| Formula | Symmetry | Case | Theory | Volume per atom [Å^3/atom] | experiment |
|---|---|---|---|---|---|
| GaAs | - | +4.5% biaxial strain in the (001) plane | CHGNet 0.3.0+D3(BJ) (machine-learned potential) | 23 | unstrained GaAs (F-43m): volume = 22.59 Å³/atom (diffraction) |
| NiAs-type IrSn | P63/mmc | - | optB88-vdW | 21 | volume = 19.05 Å³/atom (diffraction) |